We ran DFT-HSE06 on Mn2Ga5 (P4/mbm) and found that its net magnetic moment is 0.9 μB/atom. When it is measured, the saturation moment per atom is 0.3871 μB (magnetisation measurement).

We ran WC on cubic TiIrCoCu (No. 216) (on the lattice of TiIrCoAl) and found that its net magnetic moment is 0.2 μB/atom.

When CoPd3 (Cmmm) is calculated with DFT (LDA), the net magnetic moment is 0.7 μB/atom. Experiment gives CoPd3 (alloy, Fm-3m) a saturation moment per atom of 0.85 μB (magnetic induction).

We ran DFT-r2SCAN on RuAgF6 (P-31c) (at 10 GPa) and found that its net magnetic moment is 0.4 μB/atom.

We ran PBEsol+SOC on tetragonal Fe3Ir (No. 123) and found that its net magnetic moment is 2.2 μB/atom.

When orthorhombic MoCo5Pt6 (No. 71) is calculated with DFT-r2SCAN (remark: doubtful), the net magnetic moment is 0.9 μB/atom.

When CaCu3O4 (Cmmm) (-0.5% uniaxial strain along [010]) is calculated with DFT-HSE06 (remark: doubtful), the net magnetic moment is 0.1 μB/atom.

We ran BLYP+SOC on hexagonal MnNi5 (No. 189) (-2.25% biaxial strain in the (0001) plane) and found that its net magnetic moment is 0.9 μB/atom.

We ran DFT-HSE06 on Cr3NbHf2N6 (P3m1) (at 5 GPa) and found that its net magnetic moment is 0.6 μB/atom.

We ran DFT-HSE06 on tetragonal Ca5CrNi2O8 (No. 123) and found that its net magnetic moment is 0.4 μB/atom.

We ran DFT-PBEsol on trigonal Cs2ReF6 (No. 164) (-1.5% biaxial strain in the (0001) plane) and found that its net magnetic moment is 0.3 μB/atom.

When Mn2Co2PtNi3 (C2/m) is calculated with DFT-PBEsol (remark: not the ground state), the net magnetic moment is 0.0 μB/atom.

When CoPt7 (Fm-3m) (spins alternating (001) planes) is calculated with TM (remark: doubtful), the net magnetic moment is 0.0 μB/atom.

When Sr3RuFe2S9 (P-3m1) is calculated with DFT-PBEsol, the net magnetic moment is 0.3 μB/atom.

When murdochite-type Mg6MnO8 (+0.5% uniaxial strain along [001]) is calculated with vdW-DF-C09, the net magnetic moment is 0.2 μB/atom.

We ran HISS on orthorhombic Y5ScFe2O2 (No. 38) and found that its net magnetic moment is 0.4 μB/atom.

When trigonal CsScMnI6 (No. 149) (-3% biaxial strain in the (0001) plane) is calculated with DFT (LDA), the net magnetic moment is 0.6 μB/atom.

We ran DFT-HSE06 on cubic double perovskite Ba2FeMoO6 (-2.4% biaxial strain in the (110) plane) (remark: doubtful) and found that its net magnetic moment is 0.4 μB/atom. When unstrained Ba2FeMoO6 (Fm-3m) is measured, the saturation moment per atom is 0.372 μB (polycrystal, 10 K, SQUID magnetometry).

When inverse Heusler Fe2CoGe (+2% biaxial strain in the (110) plane) is calculated with WC, the net magnetic moment is 1.3 μB/atom. In experiments on unstrained Fe2CoGe (F-43m), the saturation moment per atom is 1.35 μB (polycrystal, 5 K, SQUID magnetometry at 5 T).

When tetragonal GdMn2Si2 (No. 139) (+0.8% biaxial strain in the (001) plane) is calculated with optPBE-vdW, the net magnetic moment is 2.1 μB/atom. In the lab, unstrained GdMn2Si2 (ThCr2Si2 type, I4/mmm) shows a saturation moment per atom of 0.874 μB (powder, 4.2 K, at 20 kOe, Faraday method).

We ran optPBE-vdW on monoclinic Co2PtPd8 (No. 12) and found that its net magnetic moment is 0.6 μB/atom.

We ran optB88-vdW on monoclinic V2AlO6 (No. 12) and found that its net magnetic moment is 0.1 μB/atom.

When orthorhombic AgTlMnTe2 (No. 22) (at 1 GPa) is calculated with DFT-HSE06, the net magnetic moment is 0.0 μB/atom.

When tetragonal Ti3Cu4 (No. 139) (+1.5% uniaxial strain along [110], other dimensions held) is calculated with DFT-PBEsol, the net magnetic moment is 0.0 μB/atom.